{"formula": "Bi2Se3", "sg": "P21/m", "case": "-4.5% biaxial strain in the (100) plane", "experimental value": "unstrained Bi2Se3 (R-3m): volume 28.38 Å³/atom (diffraction)", "xc": "r2SCAN+SOC", "V/N [Å³/atom]": 31.2}
{"formula": "TiCu2Al", "sg": "Fm-3m", "case": "+0.8% biaxial strain in the (001) plane", "experimental value": "unstrained TiCu2Al (Fm-3m): volume 13.66 Å³/atom (diffraction)", "xc": "r2SCAN", "V/N [Å³/atom]": 13.4}